DFT results

| Compound | Space group | Case | Method | Remark | Result | experiment |
|---|---|---|---|---|---|---|
| antifluorite dirubidium oxide | Fm3̄m | under 0.5 GPa | WC | - | volume 24.5 Å³/atom | Rb2O (Fm-3m) at ambient pressure: volume = 25.52 Å³/atom (diffraction) |
| Pt₃CoCa₂ | C2/m | - | PBEsol+SOC | - | net moment 0.00 μB/atom | - |
| Pd2Si | P-62m | +1.5% uniaxial strain along [11-20] | DFT (r2SCAN) | - | volume 14.1 Å³/atom | unstrained Pd2Si (P-62m): volume = 13.94 Å³/atom (diffraction) |
| PdNb₂Ta₈ | C2/m | - | DFT (r2SCAN) | - | density of states within about 0.4 eV of the Fermi level 0.917 states/eV per atom | - |
| Cs4RbCuSb2 | R-3m | -1% uniaxial strain along [1-100] | hybrid DFT (HSE06) | - | volume 44.9 Å³/atom | - |
| KAg2PO4 | I-42m | - | LC-ωPBE | - | calculated band gap 8.03 eV | - |
| W5Al2C3 | R-3m | -4.5% biaxial strain in the (11-20) plane | SG4 | - | density of states within about 0.2 eV of the Fermi level 0.601 states/eV per atom | - |
| C₁₀H₆F₆N₂O₂ | P1̄ | - | r2SCAN+D3(BJ) | doubtful | hole mass (harmonic mean over directions) 6.496 m_e | - |
| Ag₃Mo₄ | Fmmm | - | hybrid DFT (HSE06) | - | volume 16.1 Å³/atom | - |
| Mg2LaBiO6 | R3 | R3 order with 62% unlike pairs | DFT (PBEsol) | - | energy relative to the R3 order with 100% unlike pairs 74.52 meV/atom | - |
| Mn4Co3Ni | I4/mmm | - | DFT (PBEsol) | - | elastic constant C44 128.6 GPa; Poisson's ratio (Hill average) 0.279; longitudinal speed of sound in a polycrystal 6.452 km/s; transverse speed of sound in a polycrystal 3.575 km/s; elastic Debye temperature 528.0 K | - |
| cubic NaTaO3 | Pm-3m | - | WC | - | calculated band gap 2.31 eV | NaTaO3 (orthorhombic, Pnma): band gap = 4.1 eV (direct) |
| actinium(III) oxide (Ac₂O₃) | P3̄m1 | - | DFT (PBEsol) | - | calculated smallest direct gap 3.831 eV | - |
| Sn₂Sr₃GeF₁₈ | R32 | - | G0W0+BSE | - | extinction coefficient at 193 nm 0.000 | - |
| C₇H₅BrS₂ | P2₁ | - | DFT (r2SCAN) | - | calculated band gap 1.60 eV | - |
| TiV2SnS8 | P2/m | - | rVV10 | - | lowest optical phonon at the zone centre (negative if imaginary) -111.8 cm⁻¹ | - |